Calculations on SnO2 (tin(IV) oxide) (C2/m) with SOGGA11 yield a computed energy gap of 2.71 eV. Experimentally, SnO2 (phase not stated) has a band gap of 3.5 eV (before swift heavy ion irradiation). With HSE06 hybrid DFT, we obtain for KYS2 (P-3m1) a computed energy gap of 3.44 eV. In the lab, KYS2 (R-3m) shows a band gap of 4.01 eV (doped, band edge in photoluminescence excitation). With DFT (PBEsol), we obtain for ordered Mg0.5Zn0.5O (P-4m2) (under 20 GPa) a computed energy gap of 2.28 eV. When Mg0.5Zn0.5O (alloy) is measured, the band gap is 4.5 eV (film, metastable solid solution). Calculations on ilmenite-type zinc tin trioxide (R-3) with evGW@r2SCAN yield a computed energy gap of 4.06 eV. Measurements on it find an optical gap of 3.7 eV (at an unstated temperature, by optical absorption). Calculations on ZnSb2 (Pna21) with HSEsol+SOC yield a computed energy gap of 1.16 eV. Calculations on In4NP2As (Cm) with DFT (PBEsol) yield a computed energy gap of 0.00 eV. Calculations on ordered Hg0.5Zn0.5Se0.25S0.75 (C2) with HSE06 hybrid DFT yield a computed energy gap of 1.41 eV. Calculations on Rb4MgP2 (R-3m) with HSE06 hybrid DFT yield a computed energy gap of 0.98 eV. With HISS, we obtain for Pd2Si (Immm) (on the lattice of Cu2Si) a computed energy gap of 0.00 eV. When unstrained Pd2Si (P-62m) is measured, the band gap is 0 eV (a metal, no gap). Calculations on Mo3IrRhAl3 (P3m1) with sX-LDA yield a computed energy gap of 0.00 eV. With vdW-DF-C09, we obtain for K3SbTe4 (I-43m) a computed energy gap of 0.00 eV. Calculations on Rb2TeSOF4 (Cm) with HSE06 hybrid DFT yield a computed energy gap of 3.48 eV.